formula & symmetry & system & theory & volume [Å³/atom] & lab value \\
\hline
TiGe & F-43m & - & r²SCAN & 24.7 & - \\
AuCoSi2As2 & R3m & - & MACE-MPA-0 (machine-learned potential) & 17.0 & - \\
Sr2BaCl6 & P-6 & -4.5% (0001) biaxial strain & r²SCAN & 25.5 & - \\
Cu8O3S & P-42m & -1% uniaxial strain along [110] & PBEsol & 14.0 & - \\
In2Ag9Au & Cmmm & at 12 GPa & r²SCAN & 16.5 & - \\
ordered Mg0.25Zn0.75S & Pm-3m & at 2.5 GPa & SevenNet-0 (machine-learned potential) & 16.5 & - \\
WHfO5 & Pm & - & PET-OMat-S (machine-learned potential) & 14.3 & - \\
Sn2CuAg5 & Pm & +0.8% (001) biaxial strain & PBEsol & 17.6 & - \\
tungsten trisulfide & P4/ncc & - & LDA & 22.6 & - \\
alpha-quartz silica & P3_221 & -3% (0001) biaxial strain & PBE & 11.9 & unstrained SiO2 (P3121): volume = 12.62 Å³/atom (diffraction) \\
RuHfSr2O6 & C2/m & +0.5% (100) biaxial strain & MACE-MPA-0 (machine-learned potential) & 13.4 & - \\
AlRuNbTi & F-43m & at 2.5 GPa & MACE-MPA-0 (machine-learned potential) & 15.8 & - \\